Calculated properties

With rev-vdW-DF2, we obtain for ZrSnPtS6 [P3m1] (+0.5% biaxial strain in the (0001) plane) a volume of 21.3 Å³/atom.

Calculations on trigonal Ni2CoCuSn4 [No. 164] with HSE06 hybrid DFT yield a volume of 17.2 Å³/atom.

Calculations on monoclinic CoCu6Al7 [No. 10] (-1.5% biaxial strain parallel to (001)) with HSE06 hybrid DFT yield a volume of 12.7 Å³/atom.

Calculations on trigonal Ag2Au [No. 164] with r2SCAN meta-GGA yield a volume of 17.4 Å³/atom.

With revTPSS, we obtain for full-Heusler Co2FeGa a volume of 11.2 Å³/atom. Experiment gives it a volume of 11.80 Å³/atom (diffraction).

Calculations on orthorhombic Nb3Co3Pt2 [No. 25] with DFT (PBEsol) yield a volume of 14.4 Å³/atom.

Calculations on orthorhombic Mg2Pb2ZnSe5 [No. 44] with r2SCAN-L yield a volume of 30.2 Å³/atom.

Calculations on Cs2KSnOF5 [I4mm] with SevenNet-l3i5+D3(BJ) (machine-learned potential) yield a volume of 20.0 Å³/atom.

With DFT (PBEsol), we obtain for VCoGe [Pnma] (-1.6% biaxial strain in the (001) plane) a volume of 12.2 Å³/atom.

With DFT (PBEsol), we obtain for SmIr3B [Pm-3m] a volume of 14.9 Å³/atom.

With MACE-MPA-0 (machine-learned potential), we obtain for tetragonal NbMo7 [No. 123] a volume of 16.0 Å³/atom.

With SevenNet-0 (machine-learned potential), we obtain for monoclinic Ge6Si5C5 [No. 8] a volume of 14.7 Å³/atom.

With r2SCAN meta-GGA, we obtain for tetragonal BaMgNi5P2 [No. 123] (uniaxial strain ε = +0.5% along [110]) a volume of 15.5 Å³/atom.

Calculations on ZrNi2Ge [P63/mmc] with SevenNet-0 (machine-learned potential) yield a volume of 14.6 Å³/atom.

Calculations on Li7NbO6 [R3] with r2SCAN meta-GGA yield a volume of 9.1 Å³/atom.

Calculations on rhombohedral Ti3VCrN5 [No. 160] (-1% biaxial strain parallel to (0001)) with HSE06 hybrid DFT (remark: doubtful) yield a volume of 9.1 Å³/atom.

With PET-MAD-S 1.6 (machine-learned potential), we obtain for rhombohedral Cs4RbCuSb2 [No. 166] (uniaxial strain ε = +1% along [1-100]) a volume of 43.4 Å³/atom.

With HSE06 hybrid DFT, we obtain for hexagonal RhCu6Pt [No. 187] a volume of 12.6 Å³/atom.

With MACE-MPA-0 (machine-learned potential), we obtain for triclinic AlCo2Cu4 [No. 1] a volume of 11.8 Å³/atom.

With TM, we obtain for Sc2NiAl3 [R-3m] a volume of 16.4 Å³/atom.

With r2SCAN meta-GGA, we obtain for CaAgAuSiTe3Se [P1] a volume of 30.2 Å³/atom.

Calculations on tetragonal Zr2Co2GeSb [No. 122] with DFT (PBEsol) yield a volume of 17.4 Å³/atom.

With DFT (PBEsol), we obtain for orthorhombic TaCu6Al5 [No. 65] a volume of 13.3 Å³/atom.

With DFT (PBEsol), we obtain for Hg2Ge2SeO [P21/m] a volume of 23.2 Å³/atom.